First-principles data

Experiment gives Cs2TiCl6 (Fm-3m) an optical gap of 2.54 eV (film, optical absorption onset). PBEsol predicts that vacancy-ordered double perovskite cesium titanium(IV) chloride has a calculated electronic band gap of 2.23 eV.